FeZr2Si3 (P6_3/mmc) / r2SCAN / atomic volume 15 Å3/atom
W8Ta (I4/mmm) / vdW-DF-C09 / density of states N(E) averaged over approximately EF ± 0.2 eV 0.418 states/eV per atom
BaBi2Nb2O9 (I4/mmm) / TASK / lowest photon energy hν with α ≥ 10 μm⁻¹ 4.037 eV / power reflection coefficient at 589 nm 16.40 % / refractive index at a wavelength of 589 nm 2.361 / Im(ñ) at 589 nm 0.000 / refractive index at a wavelength of 193 nm 2.240 / Im(ñ) at 193 nm 1.580
Ti2Mn2Ir2GaAl (P-4m2) / PBEsol / net spin moment 0.2 μB/atom
NpGa3 (P4/mmm), +2.25% uniaxial strain along [110] / optB86b-vdW (remark: not the ground state) / density of states N(E) averaged over approximately EF ± 0.4 eV 1.664 states/eV per atom / largest atomic spin magnetic moment 3.485 μ_B [experiment: unstrained NpGa3 (Pm-3m): ordered moment 1.5 μB (for Np, Mössbauer spectroscopy)]
Sn4Mn3PdY2 (P-4m2) / r2SCAN / formation energy from the elements -0.4 eV atom⁻¹
MoW4TaN6 (P-6m2), ε_biax = +1.5% in the (11-20) plane / PET-MAD-S 1.6 (machine-learned potential) / atomic volume 10 Å3/atom
Zr2HfSe6 (P-31c), +2% biaxial strain in (0001), no Poisson relaxation / HLE17 / hole eff. mass (directional harmonic avg.) 0.716 m0
Pt4TiTe10 (C2/m), P = 3 GPa / r2SCAN+D3(BJ) / atomic volume 24 Å3/atom
FeCr2Te4 (C2/m) / optB88-vdW / density of states N(E) averaged over approximately EF ± 0.2 eV 0.544 states/eV per atom / spin polarisation in the vicinity of the Fermi level 63.37 % / largest atomic spin magnetic moment 3.142 μ_B
ordered Zr2FePtSb0.5As1.5 (C2), ε_biax = -4.5% in the (100) plane / r2SCAN / calculated energy band gap 1.1 eV
lithium niobate-type zinc metagermanate / DD-RSH-CAM / lowest photon energy hν with α ≥ 10 μm⁻¹ 6.061 eV / power reflection coefficient at 589 nm 9.297 % / refractive index at a wavelength of 589 nm 1.877 / Im(ñ) at 589 nm 0.000 / refractive index at a wavelength of 193 nm 2.166 / Im(ñ) at 193 nm 0.212